formula	symmetry	system	functional	remark	result	experiment
rock-salt sodium bromide	Fm$\bar{3}$m	+1.5% biaxial strain parallel to (111)	DFT (PBE)	-	lattice parameter a 6.058 Å; theoretical density 3.075 g cm⁻³; average nearest-neighbor distance ⟨d$_{NN}$⟩ 3.029 Å; smallest first-neighbour distance of sodium 3.029 Å; maximum first-shell bond length around sodium 3.029 Å; relative change in the (111) interplanar spacing -1.246 %	unstrained NaBr (Fm-3m): a = 5.973 Å (299 K, X-ray diffraction); unstrained NaBr (rock salt, Fm-3m): density 3.203 g/cm³ (298 K, X-ray density)
cubic VCaO$_{3}$	-	-	DFT (PBE)	-	theoretical density 4.194 g cm⁻³; average nearest-neighbor distance ⟨d$_{NN}$⟩ 2.059 Å; lattice parameter a 3.804 Å; avg. NN distance at the V site (6 neighbors) 1.902 Å	a = 3.76 Å (cubic perovskite); VCaO3 (perovskite type, Pnma): density 4.291 g/cm³ (X-ray cell volume)
monoclinic ordered Mg$_{0.25}$Zn$_{0.75}$O	Cm	uniaxial strain ∥ [001]: +1%	rigid-ion Morse (force field)	-	E$_{strained}$ − E$_{unstrained}$ 0.358 meV atom⁻¹; σ (uniaxial, tension positive) 0.985 GPa	-
FeSi2	P4/mmm	-1.5% uniaxial strain along [100]	DFT (PBE)	without LO-TO splitting	ω$_{max}$(Γ) 541 cm^-1	-
orthorhombic Hf$_{3}$CN$_{2}$	Cmcm	-	PET-OMat-S (machine-learned potential)	-	polycrystalline transverse sound velocity 3.487 km/s; Θ$_{D}$ (elastic) 503.0 K	-
orthorhombic AlWN$_{2}$	Pmm2	-	DFT-LDA	-	density of electronic states g(E) within roughly 0.2 eV on either side of the Fermi level 0.234 states/eV per atom; ⟨v$_{F}$⟩ 5.356 10⁵ m/s	-
beta-GaAlO3	C2/m	-	r²SCAN+D3(BJ)-ATM	without LO-TO splitting	ω$_{max}$(Γ) 812 cm^-1	-
hexagonal FeLaMg$_{4}$	P$\bar{6}$2m	-	DFT (PBE)	-	lattice parameter a 10.40 Å; lattice parameter c 4.474 Å	-
Ba3SnNb2O9	P4/mmm	-	MACE-MPA-0 (machine-learned potential)	-	cell volume per atom 15 A^3/atom	-
tetragonal ordered Sr$_{0.5}$Ca$_{0.5}$SnO$_{3}$	P4/mmm	-	DFT (PBE)	doubtful	hole eff. mass (directional harmonic avg.) 1.035 m_e	-
BaSrHf2O6	Fm-3m	-	PBE0@PBE	-	calculated E$_{gap}$ 6.2 eV	-
orthorhombic ordered Zr$_{0.5}$Ti$_{0.5}$Si	Pmn2$_{1}$	uniaxial strain ∥ [010]: -4.5%	r2SCAN meta-GGA	-	calculated E$_{gap}$ 0.0 eV	-
monoclinic NiPtGe	Pm	uniaxial strain ∥ [001]: -2%	DFT (PBEsol)	-	cell volume per atom 14 A^3/atom	-
CaCu5-type Cu$_{5}$Sr	P6/mmm	-2% biaxial strain parallel to (0001)	DFT-LDA	-	cell volume per atom 15 A^3/atom	unstrained Cu5Sr (P6/mmm): volume 16.21 Å³/atom (diffraction)
Mg3S2Se	P31m	-	PET-OMat-S (machine-learned potential)	-	cell volume per atom 24 A^3/atom	-
WMo	R-3m	at 6 GPa	DFT (PBEsol)	-	cell volume per atom 16 A^3/atom	-
WMoS2Te2	Pm	+0.8% uniaxial strain along [010]	PBE+D3(BJ)	-	maximum first-shell bond length around tungsten 2.945 Å; average transverse strain -0.261 %	-
GaAlPSb	Pmm2	+2% biaxial strain in the (010) plane, other dimensions held	DFT-LDA	-	E$_{strained}$ − E$_{unstrained}$ 9.536 meV atom⁻¹; mean in-plane stress σ$_{∥}$ (positive = tensile) 3.098 GPa	-
orthorhombic disilicon dinitride oxide	Cmc2$_{1}$	-	BLYP+D3	-	calculated E$_{gap}$ 5.1 eV	-
orthorhombic Ni$_{6}$Pd$_{3}$Fe$_{2}$Mn	Pmm2	-	DFT (PBEsol)	-	lattice parameter a 3.610 Å; cell length b 3.626 Å; lattice parameter c 10.91 Å; theoretical density 9.750 g cm⁻³; average nearest-neighbor distance ⟨d$_{NN}$⟩ 2.543 Å; smallest first-neighbour distance of manganese 2.558 Å	-
rhombohedral GaInO$_{3}$	R32	-1% biaxial strain parallel to (11$\bar{2}$0)	PET-OMAD-S (machine-learned potential)	-	E$_{strained}$ − E$_{unstrained}$ 1.875 meV atom⁻¹; mean in-plane stress σ$_{∥}$ (positive = tensile) -2.760 GPa	-
orthorhombic CdNa	Pmmn	-	PW91	-	cell volume per atom 25 A^3/atom	-
tetragonal In$_{6}$ZrBa	P4/mmm	uniaxial strain ∥ [001]: +2%	revPBE	-	cell volume per atom 28 A^3/atom	-
trigonal ordered Ga$_{0.5}$Al$_{0.5}$N	P3m1	(0001) biaxial strain, ε$_{∥}$ = +2.4%, ε$_{⊥}$ = 0	DFT (PBEsol)	-	minimum optical phonon frequency ω$_{min}$ at the Γ point (imaginary modes negative) 120.9 cm^-1; direction-averaged optical dielectric constant 5.304; static refractive index n(0) averaged over directions 2.303; signed birefringence (n$_{ε}$ − n$_{ω}$) 0.017	Ga0.5Al0.5N (alloy, P63mc): electronic permittivity 4.4 (film, in the basal plane, infrared ellipsometry)